Pb1 Te1 (P63/mmc), +1.6% axial strain along [11-20] at fixed cross-section by DFT-PBEsol -> elastic strain energy 1.502 meV per atom, uniaxial stress (tension positive) 0.876 GPa
Ag5InF8 (C2/m) by DFT-r2SCAN -> volume 16 A^3/atom
Cs2 Mg2 S4 Sr1 (C2/m) by DFT-HSE06 -> calculated minimum direct band gap 3.753 eV
Bi2S2Se (Immm) by WC (remark: doubtful) -> hole effective mass (harmonic mean over directions) 0.249 m₀
ordered Ba0.5Sr0.5Au2 (C2/m) by PET-OMat-S (machine-learned potential) -> volume 28 A^3/atom
F8 In1 Pt2 (C2/m), +2% biaxial strain parallel to (010) by DFT-r2SCAN -> longest Pt bond length in the first coordination shell 2.040 Å
paratellurite (TeO2), [100] axis strained uniaxially by +1.2% by DFT-PBEsol -> volume 15 A^3/atom [experiment: unstrained TeO2 (P41212): volume = 14.70 Å³/atom (diffraction)]
ordered Sr1.5Ca0.5Mg (P4/mmm) by DFT-PBEsol -> volume 39 A^3/atom